First-principles data

We ran GGA-PBEsol on RuIrNiAl3 (P4mm) and found that its volume is 12.8 Å3/atom.

We ran r²SCAN on MgAl8 (I4/mmm) and found that its volume is 16.6 Å3/atom.

We ran PET-OMat-S+D3(BJ) (machine-learned potential) on irarsite (IrAsS) (P213) and found that its volume is 16.2 Å3/atom.

We ran LDA on Ca2MgTe3 (P-3m1) and found that its volume is 28.4 Å3/atom.

When ilmenite-type calcium stannate (-3% [11-20] uniaxial strain) is calculated with LDA, the volume is 12.8 Å3/atom. As measured, unstrained CaSnO3 (R-3) has a volume of 13.29 Å³/atom (diffraction).

We ran HSE03+SOC on Ta4CoSi (I422) (-0.8% [110] uniaxial strain) and found that its volume is 15.6 Å3/atom.

When ZnIn2SnO6 (R3) (-2.4% [0001] uniaxial strain) is calculated with r²SCAN, the volume is 11.9 Å3/atom.

We ran r²SCAN on Y3SnC (Pm-3m) and found that its volume is 23.3 Å3/atom.

We ran HSE on MgTiGa2 (P4/mmm) (+1.6% [001] uniaxial strain) and found that its volume is 16.3 Å3/atom.

We ran HSE on SnPb3C2Ge2 (Pmm2) (-1.6% biaxial strain in the (001) plane) and found that its volume is 23.5 Å3/atom.

When Rb2TlInO4 (P2/m) (-1% biaxial strain parallel to (010)) is calculated with MACE-MPA-0 (machine-learned potential), the volume is 16.6 Å3/atom.

When Hg2SbPO4I2 (Pm) is calculated with r²SCAN+rVV10, the volume is 21.4 Å3/atom.